Simulation summary

Formula, Space group, System, Method, Remark, Result, experiment
vanadium(IV) carbide, No. 194, initial structure: wurtzite, DFT-PBEsol, -, volume 10.3 Å³/atom, VC (Fm-3m): volume = 9.14 Å³/atom (diffraction)
Ni2SSe, No. 119, -, PET-OMat-S (machine-learned potential), -, shear modulus (Hill average) 15.67 GPa; Young's modulus (Hill average) 44.50 GPa; highest zone-centre vibration of the computed cell 382.0 cm⁻¹; energy relative to the P-4m2 order 13.82 meV/atom; Poisson's ratio (Hill average) 0.420, -
In2Ga5PSb6, R3m, "+3.6% uniaxial strain along [0001], other dimensions held", N12, -, "energy relative to the unstrained cell 10.91 meV/atom; uniaxial stress, positive in tension 3.370 GPa", -
C4H6AuF6N2P, Pa-3, -1% uniaxial strain along [110], r²SCAN+D3(BJ), doubtful, mean electron mass 1.89 m_e, -